{"compound": "rhombohedral Co1 Ni1 O6 Pt2", "space_group": "R3", "method": "r2SCAN+U", "V/N [Å3/atom]": 10.5}
{"compound": "orthorhombic Li1 Mn1 O4", "space_group": "Cmcm", "method": "r2SCAN+U", "V/N [Å3/atom]": 11.9, "experiment": "volume 12.27 Å³/atom (diffraction)"}
{"compound": "Na2BeGe3", "space_group": "Pmm2", "method": "r2SCAN+rVV10", "V/N [Å3/atom]": 21.1}
{"compound": "orthorhombic Ru1 S1 Sn1", "space_group": "Pmn2_1", "method": "r2SCAN", "V/N [Å3/atom]": 18.1}
{"compound": "tetragonal Be1 Li1 N1", "space_group": "P4/nmm", "method": "r2SCAN", "V/N [Å3/atom]": 7.2, "experiment": "Be1 Li1 N1 (P21/c): volume 8.58 Å³/atom (diffraction)"}
{"compound": "orthorhombic B4 Co1 Hf1", "space_group": "Cmmm", "method": "r2SCAN", "V/N [Å3/atom]": 8.6}
{"compound": "monoclinic B3 F1 O4", "space_group": "Pc", "method": "r2SCAN+rVV10", "V/N [Å3/atom]": 10.4}
{"compound": "tetragonal Ag2 Be3 Te4", "space_group": "P-4m2", "method": "r2SCAN", "V/N [Å3/atom]": 23.2}